DFT results

When Ni2In-type Co2Ge is calculated with HSE06 (remark: doubtful: a missing or small moment may come from starting with too little spin, or none), the ΔEf is 0.34 eV/atom.
We ran HSE06 on Zr2TiAu in P4/mmm and found that its ΔEf is -0.28 eV/atom.
We ran PBEsol on HfPd in Cmcm and found that its electronic density of states near the Fermi level (within about 0.2 eV) is 0.668 states/eV per atom and its average electron speed at the Fermi level is 3.160 10⁵ m/s.
We ran PBEsol on TaRe3 in P2/m and found that its electronic density of states near the Fermi level (within about 0.2 eV) is 0.873 states/eV per atom, its average electron speed at the Fermi level is 5.138 10⁵ m/s, its modulus of rigidity (Hill average) is 127.7 GPa, its E_Hill is 340.1 GPa, its orientationally averaged unscreened plasma frequency is 7.575 eV and its product of resistivity and electron mean free path, averaged over directions is 5.707 10⁻¹⁶ Ω m².
When Au2CdGeSeSTe2 in Cm is calculated with MACE-MPA-0 (machine-learned potential) (remark: without LO-TO splitting), the top zone-centre optical mode is 265 cm-1.
We ran r2SCAN on ordered Mg0.5Cd0.25Hg0.25Se in Pm ((100) plane strained biaxially by +1%) and found that its E(ε) − E(0) is 1.096 meV atom⁻¹ and its mean in-plane normal stress in the tension-positive convention is 0.602 GPa.
When Mo4Rh in R-3m is calculated with PBEsol, the electronic density of states near the Fermi level (within about 0.2 eV) is 1.051 states/eV per atom, the modulus of rigidity (Hill average) is 98.82 GPa, the E_Hill is 264.4 GPa, the C11 is 411.1 GPa, the C12 is 241.2 GPa and the C13 is 170.4 GPa.
We ran r2SCAN on GaBNSb in P3m1 (+2.4% biaxial strain in the (0001) plane) (remark: doubtful) and found that its orientationally averaged unscreened plasma frequency is 2.652 eV, its in-plane Drude plasma frequency is 2.985 eV and its c-axis resistivity–mean free path product is 91.70 10⁻¹⁶ Ω m².
We ran rSCAN on PdCuSc2 in Fm-3m (in the unit cell of PdCuAl2) and found that its calculated bandgap is 0.00 eV.
We ran BEEF-vdW on LiTcCl6 in C2/m and found that its ΔEf is -0.96 eV/atom.
When ordered Ba0.5Ca0.5AgAs in P-3m1 ((11-20) plane strained biaxially by +1%) is calculated with PET-MAD-S 1.6 (machine-learned potential), the E(ε) − E(0) is 1.456 meV atom⁻¹ and the mean in-plane normal stress in the tension-positive convention is 0.942 GPa.
We ran r2SCAN on ScS in P6_3/mmc and found that its electronic density of states near the Fermi level (within about 0.4 eV) is 0.590 states/eV per atom.
We ran DD-RSH-CAM on ScPOTeSe2 in P1 (in the unit cell of AlPOTeSe2) and found that its calculated bandgap is 2.00 eV.
We ran PET-OMAD-S (machine-learned potential) on ordered BeSnP0.5As1.5 in C2 and found that its bulk modulus K is 66 GPa.
Measurements on unstrained CoAs2 (P21/c) find a thermal conductivity of 11.7 W/(m K) (polycrystal, 300 K, total thermal conductivity). We ran r2SCAN on clinosafflorite (CoAs2) (uniaxial strain ε = +0.5% along [010]) and found that its lowest zone-center optical phonon frequency (negative if imaginary) is 105.9 cm-1, its mean phonon thermal conductivity κph at a temperature of 300 K is 26.04 W m-1 K-1 and its mean κ_lat of the monoisotopic crystal at T = 300 K is 26.04 W m-1 K-1.
We ran PBEsol on LaPdSb in F-43m and found that its cell volume per atom is 25.6 Å³/atom.